- Zr2CN (P4/mmm), +1.2% biaxial strain in the (001) plane: DFT (PBEsol) density of states N(E) averaged over approximately E$_{F}$ ± 0.2 eV 0.259 states/eV per atom, mean Fermi velocity ⟨v$_{F}$⟩ 7.813 10⁵ m/s
- ThRu3Si2 (P6/mmm), +1% biaxial strain in the (11-20) plane: r2SCAN meta-GGA density of states N(E) averaged over approximately E$_{F}$ ± 0.2 eV 0.589 states/eV per atom, total energy per atom referenced to zero strain 4.169 meV/atom, average in-plane normal stress (+ tensile, − compressive) 3.741 GPa
- Ba$_{2}$HfTaO$_{6}$ (P4/mmm), uniaxial strain ∥ [001]: -3.6%: r2SCAN meta-GGA (remark: doubtful: the k-mesh, or the interpolation on it, may be too coarse) density of states N(E) averaged over approximately E$_{F}$ ± 0.2 eV 0.197 states/eV per atom
- TaSiC$_{2}$ (Pmm2): r2SCAN meta-GGA density of states N(E) averaged over approximately E$_{F}$ ± 0.2 eV 0.324 states/eV per atom
- Fe$_{2}$BiAsO$_{6}$ (R3), ferromagnetic configuration: DFT (PBEsol) density of states N(E) averaged over approximately E$_{F}$ ± 0.2 eV 0.403 states/eV per atom, spin polarization around the Fermi energy -99.90 %, highest spin magnetic moment among all atomic sites 3.533 Bohr magnetons
- B2 AuZn (Pm-3m): DFT (PBE) density of states N(E) averaged over approximately E$_{F}$ ± 0.2 eV 0.245 states/eV per atom, mean Fermi velocity ⟨v$_{F}$⟩ 14.52 10⁵ m/s, G$_{H}$ 18.24 GPa, Young's modulus (Voigt–Reuss–Hill average) 52.01 GPa, elastic constant C$_{11}$ 121.2 GPa, elastic constant C$_{12}$ 114.5 GPa [observed: C11 147.4 GPa (single crystal, experiment), C12 126.3 GPa (single crystal, ultrasonic pulse echo)]
- Ba (P63/mmc): DFT (PBEsol) density of states N(E) averaged over approximately E$_{F}$ ± 0.2 eV 1.679 states/eV per atom
- AuCu$_{3}$Sn$_{4}$ (C2/m), -2.25% (001) biaxial strain, out-of-plane dimension fixed: DFT (PBEsol) density of states N(E) averaged over approximately E$_{F}$ ± 0.2 eV 0.300 states/eV per atom, total energy per atom referenced to zero strain 14.50 meV/atom
- CdSnSb$_{2}$ (R3m), uniaxial strain ∥ [1-100]: +1.5%: r2SCAN meta-GGA density of states N(E) averaged over approximately E$_{F}$ ± 0.2 eV 0.174 states/eV per atom, mean Fermi velocity ⟨v$_{F}$⟩ 4.332 10⁵ m/s
- CSi$_{7}$ (Pm), uniaxial strain ∥ [100]: -1.5%: GFN1-xTB (tight binding) density of states N(E) averaged over approximately E$_{F}$ ± 0.2 eV 0.038 states/eV per atom, total energy per atom referenced to zero strain 2.442 meV/atom, uniaxial stress (tension positive) -2.774 GPa
- Ir2Cu3Al3 (P-6m2): DFT (PBE) density of states N(E) averaged over approximately E$_{F}$ ± 0.2 eV 0.411 states/eV per atom
- Ni$_{2}$SeO (P4/mmm): DFT (PBE) density of states N(E) averaged over approximately E$_{F}$ ± 0.2 eV 0.813 states/eV per atom, mean Fermi velocity ⟨v$_{F}$⟩ 4.408 10⁵ m/s, spin polarization around the Fermi energy -20.37 %, highest spin magnetic moment among all atomic sites 0.904 Bohr magnetons
- HfTi$_{3}$Si$_{2}$Ge$_{2}$ (Pmmm): BLYP density of states N(E) averaged over approximately E$_{F}$ ± 0.2 eV 0.529 states/eV per atom
- HfTi$_{4}$CN$_{4}$ (Imm2): SCAN density of states N(E) averaged over approximately E$_{F}$ ± 0.2 eV 0.350 states/eV per atom
- Nb$_{2}$CS$_{2}$, two-dimensional (2D) nanosheet, uniaxial strain ε$_{xx}$ = +1%, x ∥ shortest lattice vector: DFT-LDA density of states N(E) averaged over approximately E$_{F}$ ± 0.2 eV 0.275 states/eV per atom, total energy per atom referenced to zero strain 1.091 meV/atom, σ$_{2D}$ (uniaxial, tensile positive) 2.134 N/m
- GeSi$_{2}$C$_{2}$ (R3m), +1.6% (0001) biaxial strain, out-of-plane dimension fixed: DFT-LDA density of states N(E) averaged over approximately E$_{F}$ ± 0.2 eV 0.121 states/eV per atom